Computed values

B2 AlNi by EAM (force field) (remark: without LO-TO splitting) → highest zone-center phonon frequency 323 cm-1
rutile HfO2 (P42/mnm) by PET-OMat-S (machine-learned potential) (remark: without LO-TO splitting) → highest zone-center phonon frequency 775 cm-1; vs measured: HfO2 (P21/c): highest zone-centre phonon 773 cm⁻¹ (Raman scattering)
monoclinic SnZnO$_3$ (C2/m) by rigid-ion Morse (force field) (remark: without LO-TO splitting) → highest zone-center phonon frequency 786 cm-1
purple plague (Al$_2$Au), +0.5% uniaxial strain along [111] by PET-OMAD-S (machine-learned potential) (remark: without LO-TO splitting) → highest zone-center phonon frequency 259 cm-1
Ba2SnMnO6 (P4/mmm) by SevenNet-l3i5 (machine-learned potential) (remark: not the ground state; without LO-TO splitting) → highest zone-center phonon frequency 592 cm-1
trigonal Zr$_2$HfN$_3$ (P$\bar{3}$m1) by PET-MAD-S 1.6 (machine-learned potential) (remark: without LO-TO splitting) → highest zone-center phonon frequency 501 cm-1
BiTeI, ultrathin sheet, -0.75% biaxial strain in its plane by PBE (remark: without LO-TO splitting) → highest zone-center phonon frequency 150 cm-1
Al2PSb (R3m), +1% biaxial strain in the (0001) plane, other dimensions held by LDA (remark: without LO-TO splitting) → highest zone-center phonon frequency 413 cm-1
tetragonal Ni$_2$CoFe$_2$ (I4mm) by EAM (force field) (remark: doubtful: it relaxed to a cell whose proportions differ from the given one's by over 8%; without LO-TO splitting) → highest zone-center phonon frequency 276 cm-1
trigonal Zn$_3$CdMg$_2$O$_6$ (P3m1) by PBE (remark: without LO-TO splitting) → highest zone-center phonon frequency 588 cm-1
cubic Co$_2$P (Fm$\bar{3}$m) by r²SCAN (remark: without LO-TO splitting) → highest zone-center phonon frequency 419 cm-1
trigonal GaIn$_2$Sb$_3$ (P3m1) by PET-OMat-S (machine-learned potential) (remark: without LO-TO splitting) → highest zone-center phonon frequency 191 cm-1
ScInSTe$_2$, ultrathin sheet, -2% biaxial strain in its plane by LDA (remark: without LO-TO splitting) → highest zone-center phonon frequency 299 cm-1
trigonal TlBaSiH (P3m1) by PET-OMat-S (machine-learned potential) (remark: without LO-TO splitting) → highest zone-center phonon frequency 732 cm-1
MoSeTe, sheet, +1% biaxial strain in its plane by Stillinger-Weber (force field) (remark: without LO-TO splitting) → highest zone-center phonon frequency 379 cm-1
HfSSe, ultrathin sheet by PBEsol (remark: without LO-TO splitting) → highest zone-center phonon frequency 310 cm-1